Formula, Space group, Theory, Remark, Formation energy [eV atom⁻¹], experiment
GaAlS3, Pmm2, LDA, doubtful: it includes the strain energy of another functional's geometry, -0.9, -
Ni4Y2MgSi3, P-4m2, PET-OMat-S (machine-learned potential), -, -0.7, -
CdRh2Nd, Pmma, MACE-MPA-0 (machine-learned potential), -, -0.4, -
ULi2Te3, C2/m, PBEsol, -, -0.7, -
La3YAu4Pb4, C2/m, PBEsol, -, -0.7, -
CrMnP2, P63/mmc, WC, doubtful: it includes the strain energy of another functional's geometry, -0.5, -
Pb3GeO, Pm-3m, PBEsol, -, -0.2, -
SnCdMg2O4, Imm2, PBEsol, -, -1.7, -
PbZrSr2O6, Pmna, TPSS, doubtful: it includes the strain energy of another functional's geometry, -2.6, -
TiSn4S10, P-3m1, HSE06, doubtful: it includes the strain energy of another functional's geometry, -0.6, -
AgCs2Br7, I4/mmm, r²SCAN, -, -1.1, -
TiHfSi, P4/nmm, MACE-MPA-0 (machine-learned potential), -, -0.5, -
Al2In4N5Sb, P3m1, LDA, doubtful: it includes the strain energy of another functional's geometry, -0.5, -
In2AlN2Sb, P3m1, PET-OMAD-S (machine-learned potential), -, -0.1, -
ZnCsP, P-6m2, PET-MAD-S 1.6 (machine-learned potential), -, -0.6, -
CoFe, C2/m, LDA, doubtful: it includes the strain energy of another functional's geometry, 0.0, -
Sn3Co2, P-3m1, RPA@r²SCAN, -, 0.0, -
Mo5MgSe8, F-43m, PBEsol, -, -0.3, -
USn, R-3m, HSE06, doubtful: it relaxed to a cell whose proportions differ from the given one's by over 8%, -0.3, -
Ti3Te4, R-3m, OFR2, doubtful: it includes the strain energy of another functional's geometry, -0.5, -
CuAu3, P63/mmc, LAK, doubtful: it includes the strain energy of another functional's geometry, 0.0, CuAu3 (phase not stated): formation enthalpy -16.1 kJ/mol (298 K)
NbPd3Au5, Imm2, MS0, doubtful: it includes the strain energy of another functional's geometry, -0.2, -
VCu3O4, I-42m, r²SCAN, -, -1.4, -
CsCl-type InLa, -, HSE06, -, -0.6, -
HgCu3Te4, P-43m, PBEsol, -, 0.0, -
Sn2TaS6, R-3, r²SCAN+rVV10+SOC, doubtful: it includes the strain energy of another functional's geometry, -0.8, -
ScSb, P63/mmc, r²SCAN, -, -1.1, "ScSb (Fm-3m): formation enthalpy -224 kJ/mol, or -1.161 eV/atom (298 K, direct synthesis calorimetry)"
Cs2Li2RhO4, Immm, PBEsol, -, -1.4, -
CdHg3Sn2Si2P8, C2, TM, doubtful: it includes the strain energy of another functional's geometry, 0.0, -
Al6InBN8, P3m1, r²SCAN, -, -1.2, -
PtCoCd2N, P4/mmm, RPA@r²SCAN, -, 0.2, -
Al2Co, Fm-3m, r²SCAN, -, -0.2, -